Benchmark for GeSe (Pnma)

Band gap. Calculations give 0.39 eV with PBE and 0.32 eV with PBEsol. In the lab it is 1.2 eV (optical) and 1.16 eV (orthorhombic).

Volume. Calculations give 21.67 Å³/atom with PBEsol and 21.8 Å³/atom with PET-OMAD-S (machine-learned potential). In the lab it is 22.91 Å³/atom (diffraction) and 22.57 Å³/atom (diffraction).

Density. Calculations give 5.809 g/cm³ with PBEsol. In the lab it is 5.52 g/cm³ (orthorhombic), 5.6 g/cm³ (orthorhombic, 298 K) and 5.529 g/cm³ (orthorhombic).

Direct gap. Calculations give 0.91 eV with PBE and 0.85 eV with PBEsol. Experiment gives 1.15 eV (smallest direct gap, single crystal, room-temperature absorption) and 1.21 eV (smallest direct gap, orthorhombic layered, 300 K, photoreflectance).